Calculated properties

Sn7Ge [P-43m]
functional: PBEsol
bulk modulus B_0: 44 GPa

WMo3 [P4/mmm]
functional: PBEsol
bulk modulus B_0: 292 GPa

LaSc3P4 [Pm-3m]
functional: PET-OMAD-S (machine-learned potential)
bulk modulus B_0: 72 GPa

rock-salt NaF
functional: PBE
bulk modulus B_0: 45 GPa
measured: bulk modulus 46.5 GPa (rocksalt, 293 K)

RuOsAl4 [Cmmm]
functional: PET-OMAD-S (machine-learned potential)
bulk modulus B_0: 175 GPa

cubic CoSe2 [Pa-3]
functional: PET-OMAD-S (machine-learned potential)
bulk modulus B_0: 123 GPa

NaInSe2 [R-3m]
functional: PBEsol
bulk modulus B_0: 42 GPa

MgCu2 Laves phase
functional: PBEsol
bulk modulus B_0: 105 GPa
measured: bulk modulus 88 GPa

InAuPdSn [P3m1]
functional: PET-MAD-S 1.6 (machine-learned potential)
bulk modulus B_0: 89 GPa

InGa2P2As [P3m1]
functional: GFN1-xTB (tight binding)
bulk modulus B_0: 69 GPa

CaGaO [P4/nmm]
functional: PBEsol
bulk modulus B_0: 65 GPa

face-centered cubic Pt
functional: PBE
bulk modulus B_0: 253 GPa
measured: bulk modulus 273 GPa (300 K, isothermal, Vinet equation-of-state fit to shock and static data)

delafossite CuInO2 [R-3m], at 1.5 GPa
functional: PBEsol
bulk modulus B_0: 142 GPa

Al4P3As [P-4m2]
functional: PBEsol
bulk modulus B_0: 83 GPa

TaMoN2 [P-6m2]
functional: PBEsol
bulk modulus B_0: 365 GPa

Sr [Fm-3m]
functional: PBEsol
bulk modulus B_0: 13 GPa
measured: bulk modulus 11.8 GPa (isothermal)

TiMo3 [P4/mmm]
functional: r2SCAN
bulk modulus B_0: 223 GPa

Sc2SeS [P4/mmm]
functional: PET-OMAD-S (machine-learned potential)
bulk modulus B_0: 95 GPa

B3 BeS
functional: PET-OMAD-S (machine-learned potential)
bulk modulus B_0: 93 GPa
measured: bulk modulus 105 GPa

AlBAs2 [P-4m2], -1% biaxial strain in the (001) plane
functional: PBEsol
bulk modulus B_0: 101 GPa

cristobalite-type BAsO4
functional: PBEsol
bulk modulus B_0: 52 GPa
measured: bulk modulus 49 GPa (powder, high-pressure X-ray diffraction)

CaSr2Bi2 [P-3m1]
functional: PBEsol
bulk modulus B_0: 30 GPa

ZrTi2NbN4 [P4mm]
functional: MACE-MPA-0 (machine-learned potential)
bulk modulus B_0: 262 GPa

ScAlN2 [P-4m2], -1.6% biaxial strain parallel to (001)
functional: PBEsol
bulk modulus B_0: 177 GPa

Ti2VC3 [I4/mmm]
functional: PET-OMAD-S (machine-learned potential)
bulk modulus B_0: 252 GPa

Be [P6_3/mmc]
functional: PBE
bulk modulus B_0: 125 GPa
measured: bulk modulus 116 GPa

zinc-blende GaSb [F-43m], +2% biaxial strain parallel to (001)
functional: PBEsol
bulk modulus B_0: 47 GPa
measured: unstrained GaSb (zincblende, F-43m): bulk modulus 56 GPa

Hf3MoN4 [P-6m2]
functional: r2SCAN
bulk modulus B_0: 288 GPa

NbMo3 [P4/mmm]
functional: r2SCAN
bulk modulus B_0: 248 GPa

B3 BeTe
functional: PBEsol
bulk modulus B_0: 61 GPa
measured: bulk modulus 66.8 GPa

body-centered cubic Nb, at 6 GPa
functional: PBEsol
bulk modulus B_0: 203 GPa
measured: Nb (Im-3m) at ambient pressure: bulk modulus 174.9 GPa (polycrystal, ultrasonic interferometry)

ScAg2Ga [Fm-3m]
functional: PBEsol
bulk modulus B_0: 106 GPa